DFT results

## CsICl2 in R-3m
PBEsol results
lattice constant a: 6.199 Å
lattice constant c: 12.32 Å
measured: a = 6.326, c = 12.212 Å (diffraction)